First-principles data

1. NiAs-type AlAs in P6$_{3}$/mmc: GFN1-xTB (tight binding) (remark: doubtful: it relaxed to a cell whose proportions differ from the given one's by over 8%) cell volume per atom 16.7 A^3/atom; vs lab value: AlAs (F-43m): volume 22.67 Å³/atom (diffraction)
2. ScB$_{5}$N$_{6}$ in P-6m2, lattice parameters set to AlB$_{5}$N$_{6}$ values: LAK (remark: doubtful) DOS within ~0.4 eV of E$_{F}$ 0.080 states/eV per atom